| Formula | Symmetry | Case | Method | Remark | Result | expt. |
|---|---|---|---|---|---|---|
| monoclinic ordered Sn0.25Si0.75O2 | C2, no. 5 | - | LDA | doubtful: it includes the strain energy of another functional's geometry | energy of formation -2.65 eV per atom | - |
| hexagonal close-packed molybdenum | - | - | MS2 | - | volume 15.8 Å³ per atom | Mo (Im-3m): volume 15.57 Å³/atom (diffraction) |
| GeSb2Se4 | - | two-dimensional crystal, +2% uniaxial strain in its plane, at right angles to a shortest lattice vector | RPBE | doubtful | electron affinity 4.74 eV | - |
| ordered MoS0.5Se1.5 | - | two-dimensional crystal, +0.75% biaxial strain in its plane | PBEsol | - | mean electron mass 0.52 electron masses | - |
| trigonal Ge5Si | P3m1, no. 156 | +2% biaxial strain in the (0001) plane | Tersoff (force field) | - | energy relative to the unstrained cell 10.05 meV/atom; mean in-plane stress, positive in tension 3.522 GPa | - |
| hexagonal zinc germanium nitride | P-6m2, no. 187 | - | PBE+D3(BJ) | - | volume 12.9 Å³ per atom | ZnGeN2 (Pna21): volume 11.40 Å³/atom (diffraction) |
| CsCu2Br3 | Cmcm | at 3 GPa | PBEsol | - | calculated band gap 1.51 eV | CsCu2Br3 (Cmcm) at ambient pressure: optical gap 3.89 eV (powder, photoluminescence excitation peak at room temperature) |
| L12 Pt3Mn | Pm-3m, no. 221 | - | r2SCAN+rVV10 | - | spin polarisation near the Fermi level 17.24 %; largest spin moment on one atom 4.041 μB | ordered moment 3.6 μB (Cu3Au type, for Mn, 77 K, atomically ordered) |